{"formula": "rhombohedral In₂SeS", "sg": "R3m, no. 160", "case": "uniaxial strain ∥ [0001]: -0.75%", "xc": "r²SCAN+D3(BJ)", "calculated VBM–CBM gap [eV]": 0.8}
{"formula": "orthorhombic Ga₂PAs", "sg": "Pmm2, no. 25", "xc": "LDA", "calculated VBM–CBM gap [eV]": 1.1, "measured": "Ga2PAs (alloy, F-43m): band gap 2.0 eV (300 K)"}